Thermal expansion at 300 K: theory against experiment

ziesite (Cu2V2O7): calculated: r2SCAN, quasi-harmonic to first order 2.9 10⁻⁶/K; r2SCAN 2.5 10⁻⁶/K | measured: -3.7 10⁻⁶/K (295 to 723 K, high-temperature X-ray diffraction)
epsilon-Cu3Sn (Pmmn): calculated: r2SCAN 19.2 10⁻⁶/K; r2SCAN, quasi-harmonic to first order 19.3 10⁻⁶/K | measured: 19 10⁻⁶/K (orthorhombic Cu3Ti type)
Ag (Fm-3m): calculated: PBEsol 16.68 10⁻⁶/K; LDA 15 10⁻⁶/K; PBE 21.02 10⁻⁶/K; PET-OMAD-S (machine-learned potential) 17 10⁻⁶/K; r2SCAN 20 10⁻⁶/K | measured: 18.9 10⁻⁶/K (fcc, 298 K)
delafossite CuAlO2 (R-3m): calculated: fully quasi-harmonic phonons in HSE06 (with r2SCAN's k-mesh correction) 6.4 10⁻⁶/K; first-order quasi-harmonic phonons in HSE06 (with r2SCAN's k-mesh correction) 6.2 10⁻⁶/K; PBEsol 6.367 10⁻⁶/K; r2SCAN 6.6 10⁻⁶/K; r2SCAN, quasi-harmonic to first order 6.4 10⁻⁶/K; PET-OMAD-S (machine-learned potential) 6.547 10⁻⁶/K; PBE 7.258 10⁻⁶/K | measured: 4.1 10⁻⁶/K (delafossite, along c, 298 to 1273 K)
A15 Mo3Si (Pm-3n): calculated: r2SCAN 5.8 10⁻⁶/K; PBEsol 5.738 10⁻⁶/K; PET-OMAD-S (machine-learned potential) 5.587 10⁻⁶/K; r2SCAN, quasi-harmonic to first order 5.8 10⁻⁶/K | measured: 6.6 10⁻⁶/K (cubic, single crystal, 293 to 1073 K); 7.11 10⁻⁶/K (cubic)
Nd2Zr2O7 (Fd-3m): calculated: r2SCAN, quasi-harmonic to first order 11.2 10⁻⁶/K; PBEsol, quasi-harmonic to first order 12.2 10⁻⁶/K; r2SCAN 12.5 10⁻⁶/K | measured: 10.1 10⁻⁶/K (mean value); 9.6 10⁻⁶/K
Hf2SnC MAX phase: calculated: PBEsol 7.5 10⁻⁶/K; PBEsol, quasi-harmonic to first order 7.2 10⁻⁶/K | measured: 8.1 10⁻⁶/K (211 MAX phase, polycrystal, dilatometry)
rock-salt CaS: calculated: PBE 14.51 10⁻⁶/K; LDA 12.4 10⁻⁶/K; PET-OMAD-S (machine-learned potential) 12.2 10⁻⁶/K; PBEsol 13.43 10⁻⁶/K; r2SCAN 13.2 10⁻⁶/K; PBEsol, quasi-harmonic to first order 13.7 10⁻⁶/K | measured: 17 10⁻⁶/K (rock salt, 298 K)